DFT (PBE) run on ferrite (iron) finished: computed Eg = 0.00 eV [observed: band gap 0 eV (a metal, no gap)]
DFT (PBEsol) run on monoclinic Pt2NiPdGe4 (Pm), 2 + 2 superlattice (remark: doubtful: it includes the strain energy of another functional's geometry) finished: ΔEf = -0.46 eV/atom
r2SCAN meta-GGA run on orthorhombic ordered Ba0.5Sr0.5Zr0.5Ti0.5O3 (Pmm2), 2 + 2 superlattice (remark: doubtful) finished: me* = 2.06 m_0
r2SCAN meta-GGA run on SnS2, sheet, two layers, turned 180°, S over a deeper S finished: electron affinity (EA) = 5.26 eV
Stillinger-Weber (force field) run on CdHgSe2 (P3m1), 1 + 1 superlattice finished: mean atomic volume = 27.9 Å³/atom
HSEsol run on trigonal ordered Zn0.5Cd0.5Se0.5Te0.5 (P3m1), 1 + 1 superlattice finished: computed Eg = 1.59 eV
SCAN run on tetragonal CaSnF2I2 (P4mm) (remark: doubtful) finished: hole eff. mass (directional harmonic avg.) = 1.046 m_0
PET-OMAD-S (machine-learned potential) run on CsRbCu2S4 (C2/m), 2 + 2 superlattice finished: ΔEf = -0.57 eV/atom
PBE+D3(BJ) run on ScGaS3, sheet, two layers, parallel, S over S finished: computed Eg = 0.00 eV
DFT-LDA run on Ga2SeS, sheet, two layers, turned 180°, Se over S finished: interlayer binding energy of the bilayer = 0.077 J m-2
PBE+D3(BJ) run on ZrTe2, sheet, two layers, parallel, Te over Te finished: electronic density of states near the Fermi level (within about 0.2 eV) = 0.321 states/eV per atom, interlayer binding energy of the bilayer = 0.313 J m-2
MACE-MPA-0 (machine-learned potential) run on Ti2AlC MAX phase (P63/mmc) finished: mean atomic volume = 13.8 Å³/atom